DFT results

With N12, we obtain for NbIr in P4/mmm (-0.8% biaxial strain in the (110) plane) an average volume per atom of 15.6 Å³ per atom. Experimentally, unstrained NbIr (P4/mmm) has a volume of 15.68 Å³/atom (diffraction).
With GFN1-xTB (tight binding), we obtain for ordered Sn₀.₅Ge₂.₅C in R3m an average volume per atom of 19.4 Å³ per atom.
Calculations on Ca₄Sn₂Te₃Se₃ in C2/m with PET-OMat-S (machine-learned potential) yield an average volume per atom of 30.2 Å³ per atom.
Calculations on ZrVS4 in Cm with rVV10 yield an average volume per atom of 20.2 Å³ per atom.